Simulation summary

PBE0 run on FeGe(OH)6 in P1 finished: B_0 = 79 GPa [experiment: FeGe(OH)6 (tetragonal stottite, P42/n): bulk modulus 78.4 GPa (single crystal, 300 K, high-pressure single-crystal X-ray diffraction)]
r2SCAN run on cubic barium metastannate in No. 221 finished: ε_s = 18 [experiment: static permittivity 20 (perovskite, ceramic)]
HSE06, corrected for spin-orbit coupling run on LiYbW2O8 in No. 13 finished: computed bandgap energy = 4.4 eV
r2SCAN run on half-Heusler LuPtBi in No. 216 finished: formation energy = -1.1 eV/atom
PBE+D3 run on HgTe in F-43m finished: B_0 = 40 GPa [experiment: bulk modulus 47.5 GPa (zincblende, low-temperature limit)]
LAK run on Cs2KMnF6 in No. 225 finished: formation energy = -3.2 eV/atom
PBE+D3 run on K2AgIn3Se6 in No. 15 finished: formation energy = -0.7 eV/atom
vdW-DF3-opt2 run on alpha-bismuth sesquioxide finished: longitudinal sound velocity = 3.41 km s⁻¹, shear-wave speed = 1.85 km s⁻¹, Debye temperature (Θ_D) = 238 K [experiment: Debye temperature 316 K (α)]